## Ra2SrAl2As4 (C2/m)
N12 results
remark: doubtful: the gap is so narrow that the bands may be crossed or inverted
theoretical Eg^dir: 0.181 eV

## C2H6Cl5SeTa (Cmc21)
HSE06+D3(BJ) results
theoretical Eg^dir: 3.246 eV

## CaZrNb2O8 (I-4m2)
r²SCAN results
theoretical Eg^dir: 3.665 eV

## CsMg3CdP3 (Pmm2)
WC results
theoretical Eg^dir: 1.433 eV

## Xe (P6_3/mmc)
LDA results
theoretical Eg^dir: 5.824 eV
measured: Xe (Fm-3m): optical gap 8.36 eV (n=1 exciton in VUV absorption)

## CO2 (Pbcn), at 3 GPa
HSE06+D3 results
theoretical Eg^dir: 8.537 eV

## Hf4N2O5 (I4cm)
WC results
theoretical Eg^dir: 2.842 eV

## C2H8ClNOGe (P-1)
HSE06+D3 results
theoretical Eg^dir: 5.411 eV

## HfSn2SSe5 (P3m1), +1.5% strain along [1-100], no Poisson relaxation
r2SCAN+D3(BJ) results
theoretical Eg^dir: 1.269 eV

## Li10SiP2Se12 (P4_2mc), +1% uniaxial deformation along [100]
HSE06 results
theoretical Eg^dir: 2.561 eV
strain energy per atom: 0.180 meV atom⁻¹
σ_uniaxial (tensile > 0): 0.251 GPa

## Ta2S5 (C2/c)
r2SCAN0 results
theoretical Eg^dir: 1.888 eV

## CaIn2PbCl6 (R3)
r2SCAN0 results
theoretical Eg^dir: 5.367 eV

## Cd4Mg3ZnS2Te6 (Cm), sheared by +3% between the [010] and [100] axes
vdW-DF-C09 results
theoretical Eg^dir: 0.979 eV

## SnBr2 (P4_2/mnm)
Hartree-Fock results
theoretical Eg^dir: 7.294 eV
measured: SnBr2 (Pnma): band gap 3.4 eV (powder, 300 K, diffuse reflectance)

## Pb6S2SeTe3 (C2/m), +1.5% (001) biaxial strain
PBEsol results
theoretical Eg^dir: 0.446 eV

## C10H8N2Se2 (P2_1/c)
r2SCAN+D3(BJ) results
theoretical Eg^dir: 2.747 eV